NiAs2 (C2/c, #15) by LDA (remark: without LO-TO splitting) -> ω_max(Γ) 335 cm-1
Ta4WS8 (P-3m1, #164) by r2SCAN -> near-Fermi-level density of states (DOS, window half-width ≈ 0.4 eV) 0.447 states/eV per atom
Y3Pt2Ga9 (Immm, #71) by PBE -> lattice parameter along the a axis 4.216 Å, b 10.10 Å, lattice parameter c 12.33 Å, ρ_calc 8.122 g/cc, average nearest-neighbor distance 2.698 Å, shortest bond length from Pt to its first coordination sphere 2.559 Å
SiC (P63/mmc), at 2 GPa by GFN1-xTB (tight binding) -> atomic volume 14.2 Å³ per atom; vs experiment: SiC (R3m) at ambient pressure: volume = 10.33 Å³/atom (diffraction)
orthorhombic perovskite ScAlO3 by HSE06 -> theoretical smallest valence-to-conduction band gap at the same k-point 6.795 eV
LaScO3 (P21/m, #11) by PBEsol -> CBM effective mass 0.74 mₑ
TaNbV2O10 (Amm2, #38) by LDA+U (remark: doubtful) -> CBM effective mass 1.12 mₑ
InAl6 (C2/m, #12) by PBEsol -> ρ_calc 3.722 g/cc, average nearest-neighbor distance 2.846 Å, lattice parameter along the a axis 9.471 Å, b 2.924 Å, lattice parameter c 8.945 Å, β angle of the conventional unit cell 94.65 degrees